Zr2Ni21B6 (Fm-3m): calculated and measured properties

Lattice constant a
- calculated, DFT-PBE: 10.58 Å
- expt.: 10.628 Å (diffraction)

Volume
- calculated, DFT-PBE: 10.2 Å³/atom
- calculated, DFT-r2SCAN: 9.97 Å³/atom
- expt.: 10.35 Å³/atom (diffraction)